Simulation summary

Measurements on AuCl3 (P21/c) find a volume of 26.81 Å³/atom (diffraction).
Q: What does PBEsol give for AuCl3 in P21/c?
A: The volume is 27.6 Å³ per atom.

When CrS (P63/mmc) is measured, the volume is 14.81 Å³/atom (diffraction).
Task: estimate the PBE+D3 result for CrS in C2/c (remark: D3 may have made this false).
Answer: volume 15.9 Å³ per atom

Measurements on InPS4 (I-4) find a volume of 23.87 Å³/atom (diffraction).
Task: estimate the r2SCANh result for InPS4 in I-4, no. 82.
Answer: volume 24.9 Å³ per atom

In the lab, BeCl2 (Ibam) shows a volume of 22.58 Å³/atom (diffraction).
Task: estimate the r2SCAN0 result for SiS2-type BeCl2.
Answer: volume 23.7 Å³ per atom

Task: estimate the B3LYP result for C2NiY in Amm2, no. 38.
Answer: volume 12.4 Å³ per atom

As measured, Al2Ca (Fd-3m) has a volume of 21.49 Å³/atom (diffraction).
Q: What does RPBE give for MgCu2-type Al2Ca?
A: The volume is 22.1 Å³ per atom.

Measurements on CrB2 (P6/mmm) find a volume of 7.82 Å³/atom (diffraction).
Q: What does optB88-vdW give for AlB2-type CrB2 in P6/mmm?
A: The volume is 7.7 Å³ per atom.

In experiments on Rh3Ta (Pm-3m), the volume is 14.38 Å³/atom (diffraction).
Task: estimate the revPBE result for L12 Rh3Ta.
Answer: volume 14.9 Å³ per atom

Task: estimate the r2SCAN+D3 result for B2 AlPd.
Answer: volume 14.0 Å³ per atom

As measured, RhSb3 (Im-3) has a volume of 24.59 Å³/atom (diffraction).
Q: What does revPBE give for RhSb3 in Im-3, no. 204?
A: The volume is 26.1 Å³ per atom.

When BaF4Fe (Cmc21) is measured, the volume is 15.33 Å³/atom (diffraction).
Q: What does r2SCAN0 give for BaF4Fe in Cmc21, no. 36?
A: The volume is 15.1 Å³ per atom.

In experiments on Lu (P63/mmc), the volume is 29.50 Å³/atom (diffraction).
Task: estimate the AM05 result for Lu in P63/mmc, no. 194.
Answer: volume 27.9 Å³ per atom

In experiments on CsErZnTe3 (Cmcm), the volume is 35.01 Å³/atom (153 K, diffraction).
Q: What does vdW-DF2 give for CsErZnTe3 in Cmcm?
A: The volume is 39.2 Å³ per atom.

As measured, S4TaTl3 (I-43m) has a volume of 28.20 Å³/atom (diffraction).
Task: estimate the optB88-vdW result for S4TaTl3 in I-43m, no. 217.
Answer: volume 28.9 Å³ per atom

In the lab, CuFeS2 (I-42d) shows a volume of 18.22 Å³/atom (diffraction).
Task: estimate the vdW-DF2 result for CuFeS2 in I-42d, no. 122.
Answer: volume 19.7 Å³ per atom

When PrPt2 (Fd-3m) is measured, the volume is 19.09 Å³/atom (diffraction).
Q: What does PBE+D3 give for cubic Laves phase PrPt2?
A: The volume is 19.4 Å³ per atom.

In experiments on Cs2MgSn3Se8 (P212121), the volume is 33.29 Å³/atom (293 K, diffraction).
Q: What does revPBE give for Cs2MgSn3Se8 in P212121 (remark: it relaxed far from the starting structure)?
A: The volume is 42.7 Å³ per atom.

When FeSO4 (Pnma) is measured, the volume is 11.81 Å³/atom (293 K, diffraction).
Task: estimate the r2SCAN+U result for FeSO4 in Pnma.
Answer: volume 11.9 Å³ per atom

Q: What does r2SCAN0 give for kagome Fe3Sn2?
A: The volume is 17.4 Å³ per atom.

In the lab, CuHf2 (I4/mmm) shows a volume of 18.64 Å³/atom (diffraction).
Task: estimate the r2SCANh result for MoSi2-type CuHf2.
Answer: volume 18.6 Å³ per atom

Experiment gives B2Y (P6/mmm) a volume of 11.98 Å³/atom (diffraction).
Q: What does revPBE+D3 give for AlB2-type B2Y?
A: The volume is 11.7 Å³ per atom.

In the lab, Mn2B (I4/mcm) shows a volume of 9.29 Å³/atom (diffraction).
Q: What does r2SCAN+D3 give for tetragonal Mn2B in I4/mcm?
A: The volume is 9.0 Å³ per atom.

In the lab, CsLaO12P4 (P21) shows a volume of 16.23 Å³/atom (293 K, diffraction).
Task: estimate the PBE0 result for CsLaO12P4 in P21, no. 4.
Answer: volume 16.6 Å³ per atom

As measured, PbS (Fm-3m) has a volume of 26.06 Å³/atom (250 K, diffraction).
Q: What does revPBE+D3 give for galena (PbS) in Fm-3m?
A: The volume is 25.9 Å³ per atom.